First-principles data

B11 TiAu (P4/nmm), -1% biaxial strain in the (001) plane; rSCAN; density of electronic states g(E) within roughly 0.2 eV on either side of the Fermi level 0.480 states/eV per atom; mean Fermi velocity ⟨v_F⟩ 4.315 10⁵ m/s; strain energy 1.625 meV/atom; mean in-plane stress (negative in compression) -1.560 GPa
BaTiO3 (I4/m); MS0 (remark: doubtful: it includes the strain energy of another functional's geometry); formation energy from the elements -3.21 eV per atom [lab value: BaTiO3 (P4mm): formation enthalpy -1659.8 kJ/mol (298 K)]
Nb₃MoAl₂B₂ (P3m1, no. 156); PET-OMat-S (machine-learned potential); cell volume per atom 15.0 Å³ per atom
In₇As₅Sb₂ (R3m, no. 160); PET-OMAD-S+D3(BJ) (machine-learned potential); bulk modulus 55 GPa
Pb₂H₂Cl₄ (P2₁/c, no. 14); rVV10; effective mass of electrons 0.79 m_0
K₂LiCrH₆ (P3̄m1, no. 164); PBEsol+DMFT; largest lasting magnetic moment of any d shell in the paramagnetic regime 3.283 μB; maximum equal-time d-shell moment 3.460 μB
CdSn2O2Br2 (C2/m); DD-r2SCANH; calculated electronic band gap 3.29 eV
Mn₄FeRu₃Ni₄Sn₄ (P4̄3m, no. 215); BEEF-vdW (remark: doubtful: it includes the strain energy of another functional's geometry); formation energy from the elements -0.10 eV per atom
LaInSe2 (R3m); MGGAC (remark: doubtful); effective mass of electrons 1.83 m_0
HfNbCrN3 (C2/m); MS-PBEl (remark: not the ground state; doubtful: it includes the strain energy of another functional's geometry); formation energy from the elements -1.01 eV per atom
Ti₂Ag (I4/mmm, no. 139), -1.5% strain applied along the [001] axis; mBEEF; cell volume per atom 16.9 Å³ per atom
TaW₆Al (R3̄m, no. 166); r2SCAN+SOC; density of electronic states g(E) within roughly 0.2 eV on either side of the Fermi level 0.531 states/eV per atom
La₂Ni₁₇ (R3̄m, no. 166); PBEsol; lowest q = 0 optical phonon frequency ν_opt (minus sign if imaginary) 80.93 cm⁻¹
CaYAg₂Ga₄ (Amm2, no. 38), -4.5% strain applied along the [100] axis; r²SCAN; density of electronic states g(E) within roughly 0.2 eV on either side of the Fermi level 0.273 states/eV per atom; strain energy 14.47 meV/atom; uniaxial stress σ (positive in tension) -5.132 GPa
VO₂ (Fm3̄m, no. 225); PBEsol+SOC; magnetization M 0.33 μ_B/atom
WMo2Se4Te2 (P3m1), +3.6% uniaxial strain along [11-20]; N12-SX; calculated electronic band gap 0.64 eV
Ir₂Tl₅ (C2/c, no. 15); HSE12s; density of electronic states g(E) within roughly 0.4 eV on either side of the Fermi level 0.415 states/eV per atom
InAl₂B₂Sb₄P (Imm2, no. 44); optPBE-vdW; m_h* (harmonic average over directions) 0.161 m_0
Fe3GaAl2 (P4/mmm); LDA; Debye characteristic temperature from elastic data 586.7 K
ε-NbN, under a pressure of 1.5 GPa, starting symmetry P63/mmc; PBEsol; cell volume per atom 10.5 Å³ per atom [lab value: NbN (Fm-3m) at ambient pressure: volume 10.52 Å³/atom (diffraction)]
chalcopyrite CuInTe₂, biaxial ε_∥ = +1%, (001) plane; HSE06; lattice parameter a 6.310 angstrom; length of lattice vector c 12.38 angstrom; crystal density 5.845 g/cm3; mean nearest-neighbor separation 2.668 angstrom; minimum distance from Cu to its nearest neighbors 2.619 angstrom; maximum first-shell bond length around copper 2.619 angstrom [lab value: unstrained CuInTe2 (chalcopyrite, I-42d): density 6.1 g/cm³; unstrained CuInTe2 (I-42d): a = 6.167, c = 12.34 Å (diffraction)]
higher manganese silicide Mn₄Si₇, -1.6% strain applied along the [001] axis; TM (remark: doubtful: the cell isn't fully relaxed); effective mass of electrons 1.67 m_0
KBiHf₂O₆ (R3, no. 146); PET-MAD-S 1.6 (machine-learned potential); bulk modulus 114 GPa
Al₂SeSCl₂ (Pm, no. 6), +1.2% strain applied along the [010] axis; MN12-SX; calculated electronic band gap 4.81 eV